DFT results

With r2SCAN, we obtain for a neutral Al monovacancy (VAl) in a sheet of copper aluminum ditelluride (36-atom cell, chemical potentials of the pure elements) (remark: doubtful) an energy of formation of 2.09 eV. Calculations on the cubic MgHfIr₂(110) surface in Fm-3m, no. 225 (11.2-Å-thick slab) with r2SCAN yield a work function φ of 4.47 eV. With r²SCAN+SOC, we obtain for triclinic HfZr₅C₅ in P-1, no. 2 an electronic DOS in a window of about ±0.4 eV centered on the Fermi energy of 0.298 states/eV per atom. Calculations on a neutral Th vacancy in Na2ThAs2 in P-3m1 (45-atom cell, from the pure elements) with LDA (remark: doubtful: it includes the strain energy of another functional's geometry) yield an energy of formation of 7.47 eV. Calculations on monoclinic H₄MnSOCl₂ in C2, no. 5 with rev-vdW-DF2 yield an E_f of -0.76 eV/atom. With PBEsol, we obtain for monoclinic GeSiO₄ in Pc, no. 7 an atomic volume of 15.5 Å³ per atom. With MGGAC, we obtain for the rhombohedral NaLi₄NBr₂(11-20) surface in R-3m, no. 166 (7.6-Å-thick slab) an E_vac − E_CBM of 1.36 eV. With r2SCAN, we obtain for ZrTaC in C2/m a lattice parameter a of 11.59 Å, a cell parameter along the b axis of 3.203 Å, a c-axis lattice parameter of 5.602 Å, a mass per unit volume of 10.23 g/cc, a mean nearest-neighbour (NN) spacing of 2.211 Å and a conventional unit-cell parameter β of 117.5 °. Calculations on YbFe4Ge2 in P42/mnm with PBEsol yield an atomic volume of 13.5 Å³ per atom. Measurements on it find a volume of 14.47 Å³/atom (diffraction). Calculations on Sc6MoAs2 in P-62m with TM (remark: doubtful: it includes the strain energy of another functional's geometry) yield an E_f of -0.68 eV/atom. With PBEsol, we obtain for a (001) film of ScGaAl (about 8 Å thick (on the ordered crystal's own axes), with In for the outermost Ga) a theoretical energy gap of 0.00 eV. Calculations on tetragonal MnCoSn₄ in I422, no. 97 with WC yield a magnetization M of 0.45 μB/atom. With PBEsol, we obtain for the tetragonal Hf₂TiSi₂(100) surface in P4/mbm, no. 127 (10.1-Å-thick slab) a surface energy γ of 2.67 J/m^2. With rev-vdW-DF2, we obtain for orthorhombic NaAuGe in Imm2, no. 44 an electronic DOS in a window of about ±0.4 eV centered on the Fermi energy of 0.302 states/eV per atom. Calculations on cubic Sr₂TiRuO₆ in Fm-3m, no. 225 with PBEsol yield a spin polarisation in the vicinity of the Fermi level of -27.23 %, a Voigt–Reuss–Hill shear modulus of 100.6 GPa, an aggregate Young's modulus Y (VRH) of 256.6 GPa, a second-order elastic constant C11 of 352.1 GPa, a second-order elastic constant C12 of 108.6 GPa and a second-order elastic constant C44 of 88.59 GPa. With r2SCAN, we obtain for a (111)-oriented film of VRu₃ (approximately 9 Å thick, with Zn on the outermost Ru sites) a work function φ of 4.84 eV.